Simulation summary

Crystal  Space group  Case  Theory  Result  experimental value
Heusler Co2MnGe  -  biaxial ε∥ = -4.5%, (001) plane  r2SCAN+rVV10  near-Fermi-level density of states (DOS, window half-width ≈ 0.2 eV) 0.306 states/eV per atom; mean Fermi speed 5.356 10⁵ m/s; near-EF spin polarization 83.59 %; largest atomic spin magnetic moment 3.163 μ_B; energy difference ΔE with respect to the unstrained lattice 44.72 meV atom⁻¹; average in-plane stress (σxx + σyy)/2 (tensile > 0) -13.96 GPa  unstrained Co2MnGe (Fm-3m): ordered moment 3.25 μB (for Mn, XMCD)
KMgAgTe2  I-4m2  -  SevenNet-l3i5+D3(BJ) (machine-learned potential)  cell volume per atom 29 A^3/atom  -